Computed values

- Na2SrAsH (space group P4/mbm): HSE06 calculated least direct gap 1.05 eV, density 3.20 g/cm³, energy above competing phases 33 meV/atom
- Nd5GeSb3 (space group P63/mcm): r2SCAN (remark: 4f moments left out) largest atomic moment 0.34 μB, magnetisation 0.09 T, size of the spin polarisation at Fermi level 1 %, lead of parallel spins over the best other order 8 meV per magnetic atom
- H6 Ir1 Li1 Tl2 (space group P-3m1, trigonal): r2SCAN density 7.61 g/cm³, energy above competing phases 8 meV/atom, cohesive energy 2.86 eV/atom
- CsAsF4 (cesium tetrafluoroarsenate(III)) (space group P21, monoclinic): r2SCAN volume 20.1 Å³ per atom [measured: volume = 21.10 Å³/atom (diffraction)]
- Fe5 K2 O10 (space group R3, rhombohedral): r2SCAN+U volume 11.5 Å³ per atom
- La1 O3 Pd1 (space group R-3, rhombohedral): r2SCAN (remark: the magnetic order is undecided) largest atomic moment 0.63 μB, magnetisation 0.16 T, size of the spin polarisation at Fermi level 100 %, lead of parallel spins over the best other order 1 meV per magnetic atom
- Heusler MnCoGa2 (space group Fm-3m): r2SCAN shear modulus 28 GPa, Young's modulus 80 GPa
- Co9 Cu2 O11 (space group C2/m, monoclinic): r2SCAN+U energy above competing phases 37 meV/atom
- Cr3 Fe1 Ta2 (space group P63/mmc, hexagonal): PBEsol energy of formation -0.14 eV per atom
- La1 Ni2 O4 (space group I41/a, tetragonal): PBE largest atomic moment 0.40 μB, magnetisation 0.14 T, size of the spin polarisation at Fermi level 100 %, lead of parallel spins over the best other order 15 meV per magnetic atom
- Ba1 Cl4 Cs2 (space group I-42d, tetragonal): r2SCAN+rVV10 shear modulus 10 GPa, Young's modulus 27 GPa
- Fe3 O12 Pd1 Sm4 (space group P21/c, monoclinic): r2SCAN volume 11.8 Å³ per atom
- Cu1 Na1 Te1 (space group P4/nmm, tetragonal), temperature: 300: PET-MAD, anharmonic (SCPH), on a structure that the potential relaxed and DFT didn't lowest static frequency in the superlattice at 300 K by SCPH in a learned potential 14 cm⁻¹, static frequency of the softest mode that doubles the cell at 300 K by SCPH in a learned potential 14 cm⁻¹, anharmonicity σ at 300 K by SCPH in a learned potential 0.52, vibrational free energy at 300 K by SCPH in a learned potential -58.1 meV per atom, temperature from which it is stable by SCPH in a learned potential 200 K
- CsNdTe2 (space group P63/mmc): PBE volume 42.3 Å³ per atom [measured: CsNdTe2 (R-3m): volume = 40.78 Å³/atom (diffraction)]
- orthorhombic lanthanum scandate: PBE energy of formation -3.51 eV per atom
- LuScO3 (lutetium scandate) (space group Pnma, orthorhombic): HSE06 calculated least direct gap 6.54 eV, density 7.46 g/cm³, energy above competing phases 52 meV/atom